Simulation summary

| Formula | Space group | System | Functional | Remark | Result | measured |
|---|---|---|---|---|---|---|
| Pd2GeSi | P21 | on the lattice of Ni2GeSi | r2SCAN+rVV10 | - | density of states within about 0.2 eV of the Fermi energy 0.240 states/eV per atom | - |
| zirconium vanadium ruthenium silicide (Zr2VRu3Si3) | Amm2 | (001)-plane biaxial strain: +2%, cell clamped out of plane | DFT (PBEsol) | - | density of states within about 0.2 eV of the Fermi energy 0.648 states/eV per atom; degree of spin polarisation around EF 22.34 %; maximum atom-resolved spin moment 0.949 μ_B; ΔE vs. the undeformed cell 15.83 meV atom⁻¹; mean in-plane stress σ∥ (positive = tensile) 8.650 GPa | - |
| W2Si3Ge | Amm2 | - | DFT (PBEsol) | - | density of states within about 0.2 eV of the Fermi energy 0.116 states/eV per atom | - |
| lead titanium tantalum oxide (Pb2TiTaO6) | P4/mmm | +1% strain along the [100] axis, no transverse cell relaxation | DFT (PBE) | - | density of states within about 0.2 eV of the Fermi energy 0.306 states/eV per atom; degree of spin polarisation around EF 30.58 %; ΔE vs. the undeformed cell 1.256 meV atom⁻¹; stress along the uniaxial loading direction (positive for tension) 2.985 GPa | - |
| L12 PtFe3 | - | at 6 GPa | RPBE | - | density of states within about 0.2 eV of the Fermi energy 1.057 states/eV per atom; degree of spin polarisation around EF -68.51 %; maximum atom-resolved spin moment 2.724 μ_B | PtFe3 (Cu3Au type, Pm-3m) at ambient pressure: ordered moment 2.7 μB (for Fe, 4.2 K, atomically ordered) |
| In4GaAsSb4 | R3m | - | TPSS | - | density of states within about 0.2 eV of the Fermi energy 0.036 states/eV per atom | - |
| VOCl | - | sheet, -1.2% biaxial strain in its plane | DFT-LDA | - | density of states within about 0.2 eV of the Fermi energy 0.941 states/eV per atom; degree of spin polarisation around EF 99.33 %; maximum atom-resolved spin moment 1.450 μ_B | - |
| VRuSi | F-43m | - | rSCAN | - | density of states within about 0.2 eV of the Fermi energy 1.424 states/eV per atom; average Fermi velocity 2.409 10⁵ m/s | - |
| Ag3In3Sn2 | Pmm2 | at 4 GPa | DFT-LDA | - | density of states within about 0.2 eV of the Fermi energy 0.357 states/eV per atom | - |
| zirconium niobium oxide (ZrNbO4) | R-3m | -2.25% strain along the [11-20] axis, no transverse cell relaxation | DFT (PBEsol) | - | density of states within about 0.2 eV of the Fermi energy 0.888 states/eV per atom; ΔE vs. the undeformed cell 6.583 meV atom⁻¹; stress along the uniaxial loading direction (positive for tension) -8.474 GPa | - |
| niobium selenide (NbSe2) | - | 2D sheet | GFN1-xTB (tight binding) | - | density of states within about 0.2 eV of the Fermi energy 1.601 states/eV per atom | - |
| Sn5Ge2Si3 | R3m | +3% uniaxial strain along [0001] | PBEsol+SOC | - | density of states within about 0.2 eV of the Fermi energy 0.122 states/eV per atom | - |
| ordered Al0.5Ga1.5NSb | Cm | at 4.5 GPa | DFT (PBEsol) | - | density of states within about 0.2 eV of the Fermi energy 0.212 states/eV per atom | - |
| chromium nickel arsenide (CrNiAs) | P-62m | uniaxial strain ∥ [11-20]: -1.5% | DFT-LDA | - | density of states within about 0.2 eV of the Fermi energy 0.938 states/eV per atom; degree of spin polarisation around EF -15.41 %; maximum atom-resolved spin moment 1.318 μ_B; ΔE vs. the undeformed cell 1.855 meV atom⁻¹; stress along the uniaxial loading direction (positive for tension) -3.212 GPa | unstrained CrNiAs (P-62m): ordered moment 1.25 μB (powder, for Cr, neutron diffraction) |
| AsRuO3 | R3m | -0.8% biaxial strain in the (0001) plane | DFT (PBEsol) | - | density of states within about 0.2 eV of the Fermi energy 0.616 states/eV per atom; ΔE vs. the undeformed cell 1.039 meV atom⁻¹; mean in-plane stress σ∥ (positive = tensile) -1.601 GPa | - |
| rock-salt ScBi | Fm-3m | - | DFT-LDA | - | density of states within about 0.2 eV of the Fermi energy 0.189 states/eV per atom; average Fermi velocity 6.662 10⁵ m/s | - |
| body-centered cubic Ag | - | - | PW91 | - | density of states within about 0.2 eV of the Fermi energy 0.287 states/eV per atom; average Fermi velocity 13.74 10⁵ m/s | - |
| NbMoN2 | P3m1 | +0.75% shear strain between [1-100] and [0001] | r2SCAN meta-GGA | - | density of states within about 0.2 eV of the Fermi energy 0.311 states/eV per atom; ΔE vs. the undeformed cell 0.435 meV atom⁻¹; shear stress 1.776 GPa | - |
| ordered Sr0.5Ba0.5PbS3 | I-42m | - | PBE+D3(BJ) | doubtful | density of states within about 0.2 eV of the Fermi energy 0.046 states/eV per atom | - |
| cubic TaC | - | - | r2SCAN+rVV10 | - | density of states within about 0.2 eV of the Fermi energy 0.298 states/eV per atom; average Fermi velocity 10.23 10⁵ m/s | - |
| ZrTi3N4 | Pm-3m | +2% uniaxial strain along [001] | DFT (PBEsol) | - | density of states within about 0.2 eV of the Fermi energy 0.420 states/eV per atom; ΔE vs. the undeformed cell 5.294 meV atom⁻¹; stress along the uniaxial loading direction (positive for tension) 9.046 GPa | - |
| intermetallic LiRhAl2 | Fm-3m | - | r2SCAN meta-GGA | - | density of states within about 0.2 eV of the Fermi energy 0.352 states/eV per atom; average Fermi velocity 8.638 10⁵ m/s; Hill shear modulus 65.88 GPa; isotropic Young's modulus in the Voigt–Reuss–Hill (VRH) scheme 169.1 GPa; elastic constant C11 172.5 GPa; elastic constant C12 108.8 GPa | - |
| tungsten nickel silicide (WNiSi4) | R-3m | at 2.5 GPa | DFT (PBEsol) | doubtful | density of states within about 0.2 eV of the Fermi energy 0.196 states/eV per atom | - |
| intermetallic ScY | P-6m2 | - | DFT (PBE) | - | density of states within about 0.2 eV of the Fermi energy 1.855 states/eV per atom; average Fermi velocity 2.633 10⁵ m/s | - |
| Cu4CoIrMoW | Amm2 | biaxially strained by -1% in the (001) plane | DFT (PBEsol) | - | density of states within about 0.2 eV of the Fermi energy 0.979 states/eV per atom; ΔE vs. the undeformed cell 2.566 meV atom⁻¹; mean in-plane stress σ∥ (positive = tensile) -3.046 GPa | - |
| NiAg2GeO4 | Pmm2 | (001)-plane biaxial strain: +2%, cell clamped out of plane | DFT (PBEsol) | - | density of states within about 0.2 eV of the Fermi energy 0.303 states/eV per atom; degree of spin polarisation around EF 24.08 %; maximum atom-resolved spin moment 0.396 μ_B; ΔE vs. the undeformed cell 9.662 meV atom⁻¹; mean in-plane stress σ∥ (positive = tensile) 6.581 GPa | - |
| Re2YSiC | Cmcm | uniaxial strain ∥ [001]: +1% | DFT (PBEsol) | - | density of states within about 0.2 eV of the Fermi energy 0.460 states/eV per atom; ΔE vs. the undeformed cell 1.084 meV atom⁻¹; stress along the uniaxial loading direction (positive for tension) 2.355 GPa | - |
| Si2CGe | Pmn21 | - | r2SCAN meta-GGA | - | density of states within about 0.2 eV of the Fermi energy 0.083 states/eV per atom | - |
| Mn3Co3Sn2 | Amm2 | -2% biaxial strain in the (001) plane | r2SCAN meta-GGA | - | density of states within about 0.2 eV of the Fermi energy 0.539 states/eV per atom; degree of spin polarisation around EF -32.09 %; maximum atom-resolved spin moment 3.601 μ_B | - |
| aluminum tantalum selenide (AlTaSe4) | P2/m | - | DFT (PBE) | - | density of states within about 0.2 eV of the Fermi energy 0.223 states/eV per atom | - |
| Ag2Te | F-43m | - | revPBE | doubtful: the average over energy may be far from the value at the Fermi level itself, and can even change the other way | density of states within about 0.2 eV of the Fermi energy 0.099 states/eV per atom | - |
| YNi2P2 | I4/mmm | - | DFT (PBEsol) | - | density of states within about 0.2 eV of the Fermi energy 0.299 states/eV per atom; unscreened plasma energy averaged over polarisation directions 4.198 eV; in-plane Drude plasma frequency 4.007 eV; intraband plasma frequency ωp (E ∥ c) 4.557 eV; directionally averaged resistivity–mean free path product 15.16 10⁻¹⁶ Ω m²; bulk resistivity × MFP, basal plane 16.93 10⁻¹⁶ Ω m² | - |